Calculated properties

TlAg2I3 (space group Cmcm), Te dopant on an I site (Te_I) (2-fold site), 1 in 12; GGA-PBEsol; lattice parameter along the a axis 10.34 Å; cell length b 14.24 Å; lattice parameter c 5.616 Å; average bond length at the dopant site (2 nearest neighbors) 2.678 Å; change in cell volume per atom -1.104 %
YSc2InN4 (space group I-4m2), Ge dopant on an In site (Ge_In), under -0.75% of biaxial strain in the (001) plane, 1 in 5; GGA-PBEsol; lattice parameter along the a axis 4.591 Å; lattice parameter c 9.266 Å; average bond length at the dopant site (6 nearest neighbors) 2.256 Å; change in cell volume per atom -0.149 %
C14 HfAl2; r²SCAN; lattice parameter along the a axis 5.222 Å; lattice parameter c 8.652 Å; vs measured: a = 5.25, c = 8.68 Å
CdInAlO4 (space group Imma); GGA-PBEsol; lattice parameter along the a axis 6.016 Å; cell length b 6.359 Å; lattice parameter c 8.881 Å
ZnSnSe2 (space group Pm); GGA-PBEsol; lattice parameter along the a axis 4.035 Å; cell length b 4.118 Å; lattice parameter c 6.462 Å
Ni3Pd (space group Pmmn); GGA-PBE; lattice parameter along the a axis 4.211 Å; cell length b 5.143 Å; lattice parameter c 4.475 Å; volumetric mass density 9.682 g/cm^3; average nearest-neighbor distance 2.508 Å; minimum distance between any two atoms 2.487 Å
Ba2FeNbO6 (space group P4/mmm); GGA-PBE; lattice parameter along the a axis 4.032 Å; lattice parameter c 8.415 Å
Y2Ni2SiTe (space group R3m), Hf dopant on an Y site (Hf_Y) (site 1 of 2), 1 in 8; DFT-LDA; lattice parameter along the a axis 4.267 Å; lattice parameter c 21.21 Å; average bond length at the dopant site (10 nearest neighbors) 2.797 Å; change in cell volume per atom -1.342 %